Task: estimate the optB88-vdW result for N2 Ta1 Zr1(10-10) surface (P-3m1) (7.8 Å slab) (remark: doubtful: it includes the strain energy of another functional's geometry).
Answer: surface formation energy 1.94 J/m2

Q: What does DFT (r2SCAN) give for a Sb dopant on a Ge site (next to 1 Ge and 3 Si) in ordered Sn<sub>0.125</sub>Ge<sub>0.25</sub>Si<sub>0.625</sub> (P3m1) (substituted fraction x = 1/8)?
A: The D(E) averaged from about 0.4 eV below to about 0.4 eV above E<sub>F</sub> is 0.155 states/eV per atom.

Q: What does PET-OMat-S (machine-learned potential) give for Cu1 Ni1(11-20) surface (P-6m2) (7.4 Å slab)?
A: The surface formation energy is 2.10 J/m2.

Task: estimate the PBE+D3(BJ) result for a 2D sheet of Bi3 Sb1 Te6 (Cm) (1 ML).
Answer: VBM depth below vacuum 5.19 eV

Task: estimate the DFT (PBE) result for Hf1 Ni2 Si2 (I4/mmm).
Answer: a 3.753 Å and lattice constant c 9.686 Å

Q: What does DFT (r2SCAN) give for silica(010) surface (Cc) (4.4 Å slab)?
A: The E<sub>vac</sub> − E<sub>CBM</sub> is 2.37 eV.
Experimentally, SiO2 (amorphous) has an electron affinity of 0.9 eV (300 K, approximate).

Task: estimate the PBE+D3(BJ) result for orthorhombic tungsten ditelluride.
Answer: a 3.481 Å, lattice constant b 6.261 Å, lattice constant c 13.50 Å, volumetric mass density 9.909 g/cm^3, average nearest-neighbor distance 2.740 Å and average interlayer spacing 6.751 Å
Experiment gives WTe2 (Pmn21) a = 3.496, b = 6.282, c = 14.073 Å (orthorhombic Td, earlier experimental lattice parameter, on the paper's own axes) and a density of 9.44 g/cm³ (orthorhombic).

Q: What does DFT (r2SCAN) give for C4 Pd1 Pt1 Rb4 (C2/m) (remark: doubtful: it includes the strain energy of another functional's geometry)?
A: The E<sub>f</sub> is -0.14 eV atom⁻¹.

Task: estimate the PBEsol+D3(BJ) result for the (0001) surface of InCu3O2 (R-3m) (9.7 Å film) (remark: doubtful: it includes the strain energy of another functional's geometry).
Answer: surface formation energy 0.47 J/m2

Task: estimate the DFT (PBEsol) result for a slab model of the (100) surface of Fe1 La1 Si1 (slab thickness of about 8 Å, surface indexed in the ordered cell).
Answer: electron work function 3.27 eV

Task: estimate the DFT (PBE) result for L12 AgPt<sub>3</sub> (remark: doubtful: it includes the strain energy of another functional's geometry).
Answer: mixing energy relative to Pt and Ag in the Fm-3m structure 27.20 meV per atom

Q: What does PBEsol0 give for ordered Hf<sub>0.25</sub>Ti<sub>0.25</sub>Zr<sub>0.5</sub>O<sub>2</sub> (C222)?
A: The theoretical widest band gap in the vicinity of the Fermi level is 5.371 eV and the theoretical energy separation between the highest filled and lowest empty states is 5.371 eV.